First-principles data

| Compound | Symmetry | System | Method | Remark | Result | observed |
|---|---|---|---|---|---|---|
| ZnO | F-43m | (110) surface, 9.8 Å film | PBEsol+D3(BJ) | - | electron affinity 5.0 eV | ZnO (P63mc): electron affinity 4.2 eV (approximate value) |
| wurtzite HgTe | P63mc | (10-10) surface, 8.0 Å film | DFT-PBEsol | - | electron affinity 4.2 eV | HgTe (F-43m): electron affinity 5.5 eV |
| monoclinic La<sub>2</sub>AlLuO<sub>6</sub> | Pm, #6 | - | SevenNet-l3i5+D3(BJ) (machine-learned potential) | - | volume 15 Å³ per atom | - |
| orthorhombic NbVP<sub>2</sub> | Imm2, #44 | - | PET-MAD-S 1.6 (machine-learned potential) | - | formation energy -1.0 eV per atom | - |
| orthorhombic Ge<sub>2</sub>Si | F222, #22 | neutral missing germanium atom (next to 4 Si), -1% biaxial strain in the (110) plane (cubic {100}), 30-atom supercell | DFT (LDA) | - | computed gap between filled and empty levels 0.000 eV | - |
| monoclinic ordered YSc<sub>0.5</sub>Al<sub>1.5</sub>N<sub>3</sub> | C2/m, #12 | - | HSEsol | - | computed band gap 1.8 eV | - |
| SnGe7 | Pmm2 | Sb substituting for Sn, 1 in 4 | DFT-PBE | doubtful | density of states within about 0.4 eV of the Fermi level 0.128 states/eV per atom | - |
| orthorhombic Ru<sub>3</sub>Ir<sub>5</sub> | Amm2, #38 | - | DFT-r2SCAN | - | lattice constant a 4.347 Å; lattice constant b 5.456 Å; lattice constant c 9.461 Å | - |
| Co | - | (111)-oriented film, about 14 Å thick, with nickel in place of the outermost cobalt | DFT-PBE | - | net magnetic moment 1.4 μB per atom | - |
| Ga3Al5N3As5 | Cm | - | PBE+D3(BJ) | doubtful: the step to a band edge, which was taken from another method's bands, may not hold here | computed gap between filled and empty levels 0.000 eV | - |
| trigonal HfSeTe | P3m1, #156 | two-dimensional (2D) nanosheet, thickness of 2 layers | DFT (LDA) | - | density of states within about 0.2 eV of the Fermi level 0.200 states/eV per atom | - |
| monoclinic Cu<sub>3</sub>Al<sub>4</sub> | C2/m, #12 | (100) surface plane, 4.3 Å thick | DFT-r2SCAN | - | work function 4.4 eV | - |
| monoclinic HfZr<sub>2</sub>N<sub>3</sub> | C2/m, #12 | - | PET-MAD-S 1.6 (machine-learned potential) | - | formation energy -2.0 eV per atom | - |
| sphalerite (ZnS) | - | (110) surface plane, 13.3 Å thick | DFT-PBEsol | - | ionization potential 6.0 eV | ionisation energy 7.5 eV ((110) face, photoemission) |
| orthorhombic PtNiAl<sub>2</sub> | Pmn2<sub>1</sub>, #31 | - | DFT-PBEsol | - | density of states within about 0.2 eV of the Fermi level 0.355 states/eV per atom | - |
| tetragonal ordered AlP<sub>0.25</sub>As<sub>0.5</sub>Sb<sub>0.25</sub> | P-42m, #111 | - | DFT-PBEsol | - | mean electron effective mass 0.17 electron masses | - |
| monoclinic Nb<sub>5</sub>S<sub>8</sub> | C2/m, #12 | - | DFT (LDA) | doubtful: it includes the strain energy of another functional's geometry | formation energy -1.4 eV per atom | - |
| trigonal Ge<sub>3</sub>C | P3m1, #156 | (11-20) surface plane, 7.1 Å thick | DFT (LDA) | - | surface energy 0.6 J/m² | - |
| orthorhombic PtNiSi<sub>2</sub> | Pmc2<sub>1</sub>, #26 | (010) surface plane, 11.7 Å thick | DFT-PBE | - | surface energy 2.0 J/m² | - |
| cuprite Cu<sub>2</sub>O | - | (111) surface plane, 4.9 Å thick | PBE+D3 | - | computed band gap 0.8 eV | bulk Cu2O (cuprite, Pn-3m): band gap 2.2 eV |
| trigonal TaCo<sub>2</sub>Cu | P3m1, #156 | (11-20) surface plane, 8.0 Å thick | DFT-r2SCAN | - | net magnetic moment 0.8 μB per atom | - |
| orthorhombic Cu<sub>3</sub>RhCo<sub>2</sub>Al<sub>6</sub> | Cmmm, #65 | - | WC | doubtful | largest spin moment on one atom 0.002 μB | - |
| Zr3Si3N8 | R3 | Ge substituting for Si, 1 in 6 | DFT-PBE | - | computed widest gap near the Fermi level 1.856 eV; computed gap between filled and empty levels 1.856 eV | - |
| tetragonal PtBi<sub>2</sub> | I4/mmm, #139 | (100) surface plane, 6.8 Å thick | DFT-PBE | - | density of states within about 0.2 eV of the Fermi level 0.578 states/eV per atom | - |
| monoclinic InGa<sub>3</sub>Al<sub>2</sub>N<sub>6</sub> | Cm, #8 | phosphorus incorporated on the nitrogen sublattice (site 1 of 6), 1 of 12 replaced | HSE06@PBE | - | computed widest gap near the Fermi level 1.973 eV; computed gap between filled and empty levels 1.973 eV | - |
| monoclinic FeSO<sub>4</sub>F | C2/c, #15 | - | DFT-r2SCAN | not the ground state | net magnetic moment 0.7 μB per atom | - |
| Cd3STe2 | P31m | - | PBE+D3(BJ) | - | volume 31 Å³ per atom | - |
| trigonal NbWS<sub>3</sub>Se | P3m1, #156 | neutral selenium-on-sulfur antisite (site 1 of 3), 24-site supercell | PBE+D3(BJ) | - | density of states within about 0.4 eV of the Fermi level 0.377 states/eV per atom | - |
| Zr4Al2CN | P-3m1 | - | DFT-PBEsol | - | density of states within about 0.4 eV of the Fermi level 0.379 states/eV per atom | - |
| orthorhombic MnP | Pnma, #62 | - | DFT-PBEsol | - | density of states within about 0.2 eV of the Fermi level 0.633 states/eV per atom; spin polarisation near the Fermi level -25.74 %; largest spin moment on one atom 1.314 μB | ordered moment 1.29 μB (for Mn, roughly, in the ferromagnetic phase) |
| monoclinic SnGe<sub>2</sub>SeTe<sub>2</sub> | Cm, #8 | (010) surface plane, 8.3 Å thick | DFT-r2SCAN | doubtful: it includes the strain energy of another functional's geometry | surface energy 0.2 J/m² | - |
| TiO<sub>2</sub>(B) | C2/m, #12 | (110) surface plane, 3.6 Å thick | DFT-PBE | doubtful: it includes the strain energy of another functional's geometry | surface energy 0.5 J/m² | TiO2 (rutile, P42/mnm): mean surface energy 2.2 J/m² (calorimetry) |